Simulation summary

formula; symmetry; case; method; remark; cell volume per atom [Å3/atom]; experiment
Pb2AlTaO6; Fm-3m, no. 225; -; PBEsol; -; 12.0; -
GaAlN2; R3m, no. 160; -; PBE; -; 11.2; -
CdSnZn2O4; Imm2, no. 44; external pressure of 5 GPa; PBE+D3(BJ); -; 13.8; -
Zn4SSe2Te; P3m1, no. 156; -; PBEsol; -; 22.9; -
TaV2 Laves phase; Fd-3m, no. 227; +2% uniaxial strain parallel to [001]; LDA; -; 14.3; unstrained TaV2 (Fd-3m): volume = 15.29 Å³/atom (diffraction)
As3GaN4; P3m1, no. 156; -; PBEsol; -; 16.1; -
Ga2Sb3N4As; Imm2, no. 44; -; r2SCAN; -; 17.6; -
platinum monogermanide; F-43m, no. 216; -; PBE; -; 22.3; PtGe (Pnma): volume = 16.08 Å³/atom (diffraction)
beta-quartz silicon dioxide; -; +2% uniaxial strain parallel to [11-20]; PET-OMAD-S (machine-learned potential); -; 13.9; unstrained SiO2 (P6222): volume = 13.23 Å³/atom (diffraction)
HfTiIr2Si4; Pm, no. 6; (001) plane strained biaxially by -2%; PBEsol; -; 14.3; -
SnHfO3; R-3, no. 148; (0001) plane strained biaxially by +3%; LDA; doubtful: it relaxed to a cell whose proportions differ from the given one's by over 8%; 16.0; -
WTiSi2; P-6m2; -; PBE; -; 15.0; -